Simulation summary

## Co1 Nb1 Rh2 (Ama2, #40)
PET-OMat-S (machine-learned potential) results
remark: without LO-TO splitting
highest phonon wavenumber at q = 0 (without LO–TO splitting): 244 1/cm

## Mn1 O8 Rh3 (R-3m, #166)
r2SCAN+rVV10 results
remark: doubtful
magnetic moment: 0.00 μ_B/atom

## Al1 Au2 Zr1 (P6_3/mmc, #194), -1.6% biaxial strain in the (0001) plane
SOGGA results
calculated bandgap energy: 0.00 eV

## Cr3Ni (Pm-3n), +0.5% biaxial strain in the (001) plane
GGA-PBEsol results
calculated bandgap energy: 0.00 eV

## La2SnCl2 (R-3m)
r2SCAN+D3(BJ) results
formation enthalpy: -1.91 eV per atom

## Ag3 Bi1 O4 (Aem2, #39)
MACE-MPA-0 (machine-learned potential) results
remark: doubtful
K_0: 47 GPa

## Al1 Au6 In1 (P4/mmm, #123)
SG4 results
cell volume per atom: 17.1 Å³/atom

## Cs2Ca2PAs (Pmma)
vdW-DF-cx results
remark: doubtful: it includes the strain energy of another functional's geometry
energy relative to the P4mm ordering: -0.471 meV atom⁻¹

## Au2 Sc1 Si2 Y1 (P3m1, #156), at 12 GPa
r²SCAN results
volume change: -8.623 %

## In1 S1 Sb1 Se2 (P3m1, #156), +1% uniaxial strain along [11-20]
r2SCAN+D3(BJ) results
cell volume per atom: 25.4 Å³/atom

## C20H8N2S4 (P21), at 3 GPa
HSE06+D3(BJ) results
cell volume per atom: 10.3 Å³/atom
expt.: C20H8N2S4 (P21) at ambient pressure: volume = 12.16 Å³/atom (298 K, diffraction)

## Co3 Ni5 (I-4m2, #119)
MACE-MPA-0 (machine-learned potential) results
elastic constant C44: 148.1 GPa
Poisson's ratio (Hill): 0.283
longitudinal acoustic velocity (polycrystalline average): 6.459 km s⁻¹
polycrystalline shear wave velocity: 3.554 km s⁻¹
Debye temperature (elastic): 530.9 K

## MgB2Te4 (I4/m)
GGA-PBEsol results
isotropic shear modulus μ (Hill approximation): 15.55 GPa
Hill-averaged Young's modulus: 39.36 GPa
elastic constant C11: 42.82 GPa
elastic constant C12: 20.05 GPa
elastic constant C13: 7.67 GPa
elastic constant C33: 105.8 GPa

## Al1 As6 In6 P1 (R3m, #160), -1% biaxial strain in the (0001) plane
HSE results
calculated lowest direct band-gap energy E_dir: 0.781 eV
energy difference ΔE with respect to the unstrained lattice: 2.270 meV atom⁻¹
mean biaxial stress (tension positive): -1.412 GPa

## In1 N8 Sc1 Y6 (C2/m, #12), +1% biaxial strain in the (001) plane
GGA-PBEsol results
energy difference ΔE with respect to the unstrained lattice: 3.029 meV atom⁻¹
mean biaxial stress (tension positive): 3.627 GPa

## Mo2RhCu5 (Amm2)
PET-OMat-S (machine-learned potential) results
cell volume per atom: 13.2 Å³/atom

## Mo3 Ta4 (C2/m, #12), +0.5% biaxial strain in the (001) plane
SOGGA11 results
cell volume per atom: 17.2 Å³/atom

## As1 Ca1 Cu1 (P-6m2, #187)
r²SCAN results
K_0: 70 GPa

## Cl2 Cr1 F1 In1 (P4/mmm, #123), spins 120° spiral
r²SCAN results
magnetic moment: 0.00 μ_B/atom

## cubic KMnCl3, at 4 GPa
PET-OMat-S (machine-learned potential) results
cell volume per atom: 23.5 Å³/atom

## Ag1 Al8 Ir1 Pt4 (P2/m, #10)
HSE results
cell volume per atom: 15.5 Å³/atom

## Ba1 Sr1 Zn2 (R3m, #160)
r2SCAN+SOC results
formation enthalpy: -0.20 eV per atom

## FeCuSe3 (R-3)
GGA-PBEsol results
formation enthalpy: -0.19 eV per atom

## Ge1 Hf2 Si2 W1 (Cmmm, #65)
r2SCAN+SOC results
formation enthalpy: -0.22 eV per atom